[PET-OMat-S (machine-learned potential)] tetragonal ScBiFe₂O₆ (P4/mmm, #123): atomic volume = 11.7 Å3/atom
[GFN1-xTB (tight binding)] NbSe₂, 2D form: density of states N(E) averaged over approximately EF ± 0.2 eV = 1.607 states/eV per atom, average two-dimensional elastic modulus E2D = 4.84 N/m
[Stillinger-Weber (force field)] wurtzite GaN (P63mc): atomic volume = 11.5 Å3/atom; vs experimental value: volume 11.52 Å³/atom (diffraction)
[DFT (PBE)] rhombohedral CrMn₃Ge₄ (R3, #146), -1.2% [0001] uniaxial strain: magnetization M = 0.87 μ_B/atom
[DFT (PBE)] CaZnGeSe3 (P-6): minimum optical phonon frequency ω_min at the Γ point (imaginary modes negative) = -130.3 1/cm
[DFT (PBE)] tetragonal InBAs₂ (P-4m2, #115), +4.5% isotropic strain within the (001) plane: lattice constant a = 3.954 Å, unit-cell parameter c = 5.640 Å, crystal density = 5.188 g/cc, average nearest-neighbor distance = 2.351 Å, shortest In nearest-neighbour distance = 2.624 Å, distance from In to its farthest first-shell neighbor = 2.624 Å
[DFT (r2SCAN)] monoclinic WMo₅ (C2/m, #12), +1% isotropic strain within the (100) plane: density of states N(E) averaged over approximately EF ± 0.2 eV = 0.523 states/eV per atom, elastic strain energy = 4.221 meV atom⁻¹, avg. in-plane stress (+ = tension) = 4.446 GPa
[DFT (PBEsol)] monoclinic HfWTi₂O₈ (Cm, #8), +3% [010] uniaxial strain: density of states N(E) averaged over approximately EF ± 0.4 eV = 0.318 states/eV per atom, elastic strain energy = 10.13 meV atom⁻¹, σ (uniaxial, tension positive) = 8.881 GPa
[DFT-LDA] tetragonal CdPbO₂ (P4mm, #99) (remark: doubtful): CBM effective mass = 0.68 m_e
[vdW-DF-cx] trigonal BaGa₂H₂ (P-3m1, #164), [0001] axis strained by +3%, remaining dimensions unchanged: density of states N(E) averaged over approximately EF ± 0.2 eV = 0.056 states/eV per atom, elastic strain energy = 3.067 meV atom⁻¹, σ (uniaxial, tension positive) = 1.790 GPa
[DFT (PBEsol)] trigonal ordered Mg₀.₅Zn₀.₅O (P3m1, #156), under biaxial strain of +1.5% in the (0001) plane, other dimensions fixed (remark: without LO-TO splitting): highest-frequency Γ mode without LO–TO splitting = 508 1/cm
[PET-OMat-S (machine-learned potential)] tetragonal MgY₂O₄ (I4/mmm, #139), at a pressure of 2 GPa: atomic volume = 12.1 Å3/atom
[DFT (PBEsol)] tetragonal In₆AlP₅As₂ (I4mm, #107): atomic volume = 20.7 Å3/atom
[PBE+SOC] rock-salt RbBr (Fm-3m), at 0.5 GPa: atomic volume = 41.5 Å3/atom; vs experimental value: RbBr (Fm-3m) at ambient pressure: volume 40.65 Å³/atom (diffraction)
[DFT (PBE)] MnP-type RhGe, +2.4% [100] uniaxial strain: density of states N(E) averaged over approximately EF ± 0.2 eV = 0.461 states/eV per atom
[DFT (PBE)] rhombohedral MgPbSSe (R3m, #160): minimum optical phonon frequency ω_min at the Γ point (imaginary modes negative) = 67.03 1/cm
[MACE-MPA-0 (machine-learned potential)] orthorhombic La₃TiBi₂O₉ (Cmmm, #65): atomic volume = 15.6 Å3/atom
[DFT-LDA] tetragonal Fe₂Co₃Ag₃ (P4mm, #99), +1.5% [001] uniaxial strain: atomic volume = 12.7 Å3/atom
[DFT (r2SCAN)] ZrPtS₂Se₂, 2D form, isotropic in-plane strain of -0.75%: CBM effective mass = 0.40 m_e
[PET-MAD-S 1.6 (machine-learned potential)] hexagonal LaZn₃Si₂ (P6/mmm, #191): bulk modulus B0 = 85 GPa
[DFT (PBE)] orthorhombic YAl₂GaN₄ (Cmmm, #65), +1.5% isotropic strain within the (010) plane: lattice constant a = 6.285 Å, lattice parameter b = 8.524 Å, unit-cell parameter c = 3.186 Å, crystal density = 5.226 g/cc, average nearest-neighbor distance = 2.103 Å, shortest N nearest-neighbour distance = 2.014 Å
[DFT (PBEsol)] tetragonal CuZr₂: atomic volume = 18.7 Å3/atom; vs experimental value: volume 19.33 Å³/atom (diffraction)
[optB86b-vdW] tetragonal SnPbGe₂ (P-4m2, #115), -0.5% isotropic strain within the (110) plane (remark: doubtful): density of states N(E) averaged over approximately EF ± 0.2 eV = 0.130 states/eV per atom
[DFT (PBEsol)] cubic K₂MnF₆: crystal density = 3.044 g/cc, average nearest-neighbor distance = 2.052 Å, lattice constant a = 8.139 Å, ⟨dNN⟩ (K site, 12-fold coordination) = 2.886 Å; vs experimental value: density 2.891 g/cm³ (cubic, K2PtCl6 type, X-ray diffraction), a = 8.22 Å (powder, experimental value quoted from Hoppe and Hofmann)
[DFT (PBE)] TiSiC2 (R3m), +2% uniaxial strain along [0001], other dimensions held: calculated Eg = 1.23 eV
[DFT-LDA] rhombohedral TiMoC (R3m, #160): calculated Eg = 0.00 eV
[PBEsol+D3(BJ)] MgSnO2 (I4mm): heat of formation = -1.92 eV atom⁻¹
[r²SCAN+rVV10] Ta2W2Se5Te3 (P3m1) (remark: doubtful: the average over energy may be far from the value at the Fermi level itself, and can even change the other way): density of states N(E) averaged over approximately EF ± 0.4 eV = 0.383 states/eV per atom
[DFT-LDA] tetragonal FeMn₇C₂ (P4/mmm, #123) (remark: doubtful): heat of formation = 0.01 eV atom⁻¹
[DFT (PBEsol)] rhombohedral LaTaP₂Cl₂ (R-3m, #166), at a pressure of 4 GPa: atomic volume = 20.8 Å3/atom
[DFT (PBE)] rhombohedral ordered Ga₀.₂Al₀.₈P₀.₂As₀.₈ (R3m, #160), -2% isotropic strain within the (0001) plane (remark: without LO-TO splitting): highest-frequency Γ mode without LO–TO splitting = 432 1/cm
[HSE06+D3(BJ)] GeSiN2O (Cc), Cc order with 71% unlike pairs (remark: doubtful: it includes the strain energy of another functional's geometry): energy difference ΔE with respect to the P21 ordered configuration = -1.825 meV atom⁻¹